{"formula": "PdSi", "sg": "Pmmn", "xc": "DFT-PBEsol", "atomic volume [A^3/atom]": 13.9, "observed": "PdSi (Pnma): volume 14.51 Å³/atom (diffraction)"}
{"formula": "W4GaS8", "sg": "F-43m", "case": "+1.5% biaxial strain in the (001) plane", "xc": "PET-OMAD-S (machine-learned potential)", "strain energy per atom [meV atom⁻¹]": 3.958, "average in-plane stress (tensile positive) [GPa]": 2.321}